GaAl3P3N (Amm2) was studied in GFN1-xTB (tight binding), where its volume equals 19.5 Å^3/atom.
In2AlGaTe4 (P1) was studied in r2SCAN, where its volume equals 32.7 Å^3/atom.
Pb2HgSn3Se6 (C2/m) (-3% axial strain in the [010] direction) was studied in PET-MAD-S 1.6 (machine-learned potential), where its volume equals 28.4 Å^3/atom.
HfO2 (P42/nmc) was studied in rMS-RPBEl, where its volume equals 11.2 Å^3/atom. In the lab, HfO2 (P21/c) shows a volume of 11.53 Å³/atom (diffraction).
CaMgY4O8 (Amm2) was studied in PBEsol, where its volume equals 13.4 Å^3/atom.
Within r2SCAN, ordered BaS0.5Te0.5 (R-3m) is found to have a volume of 38.2 Å^3/atom.
Within r2SCAN, RbLiCdO2 (C2/m) ((001) in-plane biaxial strain of +3%) is found to have a volume of 16.8 Å^3/atom.
Within r2SCAN+D3(BJ), SnBrI3 (P21) (at 4 GPa) (remark: doubtful) is found to have a volume of 34.6 Å^3/atom.